First-principles data

When rhombohedral C3I3N3 [R-3c] (at 3 GPa) is calculated with DD-r2SCANH, the calculated smallest direct gap is 3.975 eV.
When trigonal HfZr4Se5Te5 [P3m1] (-1.5% uniaxial strain along [1-100]) is calculated with r2SCAN+rVV10, the volume is 28.1 Å³/atom.
When monoclinic S2As2O9 [P21/c] (at 2 GPa) is calculated with LMBJ, the calculated band gap is 5.90 eV.
When orthorhombic FePtNi4 [Cmmm] is calculated with OFR2 (remark: doubtful: it includes the strain energy of another functional's geometry), the formation energy is -0.09 eV/atom.
When cubic AgAl [P213] is calculated with DFT-HSE06, the density of states within about 0.2 eV of the Fermi level is 0.164 states/eV per atom.
When monoclinic Y3ScGa2Se6 [Cm] is calculated with DFT-r2SCAN, the lattice constant a is 6.988 Å, the lattice constant b is 12.06 Å, the lattice constant c is 7.297 Å, the density is 5.269 g/cm³, the mean distance to the nearest neighbour is 2.807 Å and the β of the conventional cell is 108.6 °.
We ran EAM (force field) on hexagonal TiCu2Al [P63/mmc] (-1.5% biaxial strain in the (0001) plane) and found that its volume is 15.2 Å³/atom. In the lab, unstrained TiCu2Al (Fm-3m) shows a volume of 13.66 Å³/atom (diffraction).
We ran DFT-r2SCAN on orthorhombic Li3PO4 [Pnma] and found that its longest distance from O to its first shell of neighbours is 1.547 Å.